Li3Sb (Fm-3m), -2.25% uniaxial strain along [111]; GW (G₀W₀@PBE); calculated bandgap energy: 1.35 eV; vs observed: unstrained Li3Sb (β, Fm-3m): band gap = 1.25 eV
zirconium titanium hafnium nitride (ZrTi2HfN4) (P4mm); DFT (PBE); calculated bandgap energy: 0.00 eV
ZrF2 (I4/mmm); DFT (LDA); calculated bandgap energy: 0.00 eV
cubic boron arsenide, uniaxial [001] strain of +0.8%; GW (G₀W₀@PBE); calculated bandgap energy: 1.70 eV; vs observed: unstrained BAs (cubic (zinc blende), F-43m): band gap = 1.82 eV (single crystal, 300 K, UV-visible absorption)